* Ag3PS4 (space group P-43n): HSE06 calculated band gap 1.87 eV [measured: Ag3PS4 (Pmn21): band gap 2.43 eV (powder, diffuse reflectance)]
* Na₂V₃SeS₆ (space group Amm2, #38): r2SCAN distance between the nearest vanadium and sulfur atoms 2.37 Å, distance between the nearest selenium and sulfur atoms 2.49 Å, distance between the nearest sodium and selenium atoms 2.83 Å
* Mg₆Au₅ (space group Immm, #71): r2SCAN CIELAB lightness 92, CIELAB a* -1, b* (CIELAB color) 0.00, metric chroma C*_ab 1
* K₃Ac₂PuSe₆ (space group C2/m, #12): r2SCAN+rVV10 density of states effective mass for electrons 12 m_e, effective density of states at the conduction band edge at 300 K 9.9e+20 cm⁻³, gap to the next-higher conduction band in the same spin channel 0.00 eV, separation between E_c↑ and E_c↓ 0.83 eV, m_dh* 14 m_e, effective valence band density of states (300 K) 1.3e+21 cm⁻³
* SrCa3Zn2 (space group P4mm): r2SCAN calculated band gap 0.00 eV
* Sr₃P₃O₁₀Cl (space group Pnma, #62): r2SCAN b-axis hole effective mass 6.6 m_e, c-axis hole effective mass 8.1 m_e, hole eff. mass (a direction) 12 m_e
* Li₄Pt₂AlGe (space group P4̄m2, #115): r2SCAN Pt 5d partial density of states at the Fermi level per eV per Pt atom 0.30, Al 3p partial density of states at the Fermi level per eV per Al atom 0.61, Ge 4s partial density of states at the Fermi level per eV per Ge atom 0.047, Ge 4p partial density of states at the Fermi level per eV per Ge atom 0.71
* Cs₄La₃AcTe₈ (space group R3̄m, #166): r2SCAN+rVV10 cell volume per atom 43.6 Å3/atom